Simulation summary

formula	space group	system	method	remark	result	experiment
tetragonal CuKO	No. 139	holes	r2SCAN + spin-orbit coupling	The undoped crystal's own electrons and holes change the coefficient by 10 μV/K or more up to 10¹⁸ per cm³ at 900 K, and the second set's often at heavier doping and lower temperature too. Those values hang on the gap, and on giving electrons and holes the same relaxation time. r2SCAN usually makes a gap too narrow; The holes are so heavy that they may hop rather than move in bands, which the calculation assumes	Seebeck coefficient α for a doping density of 1e+18/cm³ at 600 K 761 μV K⁻¹; Seebeck coefficient α for a doping density of 1e+19/cm³ at 600 K 563 μV K⁻¹; Seebeck coefficient α for a doping density of 1e+20/cm³ at 600 K 364 μV K⁻¹; Seebeck coefficient α for a doping density of 1e+21/cm³ at 600 K 161 μV K⁻¹	-
schafarzikite-type O₄Sb₂Zn	-	-	r2SCAN meta-GGA	without LO-TO splitting	highest-frequency Γ mode without LO–TO splitting 740 cm⁻¹	highest zone-centre phonon = 676 cm⁻¹ (micro-Raman)
hexagonal Rh₃W	No. 194	-	r2SCAN meta-GGA	-	a-axis resistivity at 300 K 23 uOhm cm; electrical resistivity along the c axis at 300 K 19 uOhm cm	-
HgZnS2	P-4m2	-	HSE06 + spin-orbit coupling	-	S_undoped(900 K) -553 μV K⁻¹	-
trigonal SZn	No. 156	-	r2SCAN meta-GGA	signs depend on the cell's orientation	linear EO (Pockels) coefficient r33 -2.04 pm/V; linear EO (Pockels) coefficient r13 0.98 pm/V; linear EO (Pockels) coefficient r51 0.97 pm/V; linear EO (Pockels) coefficient r22 0.00 pm/V	-
orthorhombic BaCu₂Se₄Sn	No. 40	electrons in the conduction band	r2SCAN + spin-orbit coupling	The undoped crystal's own electrons and holes change the coefficient by 10 μV/K or more up to 10¹⁸ per cm³ at 900 K, and the second set's often at heavier doping and lower temperature too. Those values hang on the gap, and on giving electrons and holes the same relaxation time. r2SCAN usually makes a gap too narrow. HSE06 gives these bands a gap of 1.50 eV	Seebeck coefficient α for a doping density of 1e+18/cm³ at 300 K -295 μV K⁻¹; Seebeck coefficient α for a doping density of 1e+19/cm³ at 300 K -132 μV K⁻¹; Seebeck coefficient α for a doping density of 1e+20/cm³ at 300 K -93 μV K⁻¹; Seebeck coefficient α for a doping density of 1e+21/cm³ at 300 K -27 μV K⁻¹	-
monoclinic Fe₂O₇P₂	No. 14	-	r2SCAN+U	-	c_V(298 K) 0.636 J g⁻¹ K⁻¹	-
monoclinic O₁₂V₅	No. 5	-	r2SCAN+U and HSE06	-	highest longitudinal-optic (LO) polar mode frequency 1074 cm⁻¹	-